1. 4H-CSi, -1% [11-20] uniaxial strain: DFT-PBEsol (remark: without LO-TO splitting) highest-frequency Γ mode without LO–TO splitting 912 cm^-1 [experimental value: unstrained CSi (3-layer polytype, F-43m): highest zone-centre phonon 795 cm⁻¹ (Raman)]
2. OZn [No. 136]: rigid-ion Morse (force field) (remark: without LO-TO splitting) highest-frequency Γ mode without LO–TO splitting 723 cm^-1 [experimental value: OZn (P63mc): highest zone-centre phonon 552 cm⁻¹ (the silent B1 mode, at 10 K, by inelastic neutron scattering, on a single crystal)]